Calculated properties

Experiment gives MoO3 (orthorhombic alpha-MoO3, Pnma) a smallest direct gap of 3.2 eV (nanostructure, diffuse reflectance spectroscopy). Within HSE, molybdenum trioxide-II is found to have a theoretical Eg^dir of 4.23 eV. Within GGA-PBE, ThIr3 in Pm-3m is found to have a formation energy per atom of -0.57 eV per atom. PdGe2Te3Se in R-3m was studied in r²SCAN, where its atomic volume equals 25.8 Å³ per atom. Within VASP (PBEsol) with Borisov's relation, Al with 0.08% Y, 200 nm grains and Σ5(310) boundaries is found to have a host diffusion activation energy QGB in the covered boundary of 1.30 eV, a segregation energy ΔE_seg of -1.34 eV and a log₁₀ of the time to failure in hours of 3.61.